When CeZr in R$\bar{3}$m (+1.5% (0001) biaxial strain) is calculated with GGA-PBEsol, the density of states within about 0.2 eV of the Fermi level is 2.470 states/eV per atom, the mean Fermi velocity is 2.642 10⁵ m/s, the energy relative to the unstrained cell is 3.550 meV/atom and the mean in-plane stress, positive in tension is 1.767 GPa.
When Rb$_{4}$CuBiBr$_{3}$ in P$\bar{6}$m2 is calculated with PET-OMat-S (machine-learned potential) (remark: without LO-TO splitting), the top optical phonon is 327 cm-1.
When SnWTe4 in P-6m2 is calculated with PET-MAD-S 1.6 (machine-learned potential) (remark: doubtful: it includes the strain energy of another functional's geometry), the energy of formation is 0.1 eV/atom.
When La$_{4}$CuAlO$_{8}$ in C2/m (+2.4% biaxial strain in (010), no Poisson relaxation) is calculated with PBE+U (remark: doubtful), the mean electron mass is 1.56 m_e.
When MoSSe in P$\bar{3}$m1 (+4.5% uniaxial strain parallel to [0001]) is calculated with GW (G₀W₀@LDA) (remark: doubtful), the theoretical smallest direct gap is 2.107 eV.
Experimentally, unstrained CdTe (F-43m) has a highest zone-centre phonon of 141 cm⁻¹ (Raman scattering). When cadmium(II) telluride (uniaxially strained by +3.6% along [001], zero transverse strain) is calculated with PBE+D3(BJ) (remark: without LO-TO splitting), the top optical phonon is 146 cm-1.
We ran PBE+D3(BJ) on aluminium arsenide (+3% uniaxial strain parallel to [001]) and found that its energy relative to the unstrained cell is 4.729 meV/atom and its uniaxial stress, positive in tension is 2.316 GPa.
When SrAl2TiO6 in R32 is calculated with rigid-ion Morse (force field), the lowest optical phonon at the zone centre (negative if imaginary) is -208.7 cm⁻¹.
We ran GGA-PBE on B2 ZrRu (remark: without LO-TO splitting) and found that its top optical phonon is 181 cm-1.
We ran HSE on NbSe$_{2}$F in Amm2 and found that its theoretical smallest direct gap is 0.194 eV.
When MoCo in R-3m is calculated with GGA-PBE (remark: not the ground state), the density is 9.647 g/cm³, the mean distance to the nearest neighbour is 2.647 Å, the lattice constant a is 2.676 Å, the lattice constant c is 12.90 Å and the mean distance from the Co site to its 12 nearest neighbours is 2.662 Å.
We ran MACE-MPA-0 (machine-learned potential) on ZrSi$_{5}$N$_{8}$ in R$\bar{3}$m and found that its shear modulus (Hill average) is 180.0 GPa, its Young's modulus (Hill average) is 435.7 GPa, its elastic constant C11 is 524.4 GPa, its elastic constant C12 is 141.5 GPa, its elastic constant C13 is 112.0 GPa and its elastic constant C33 is 480.3 GPa.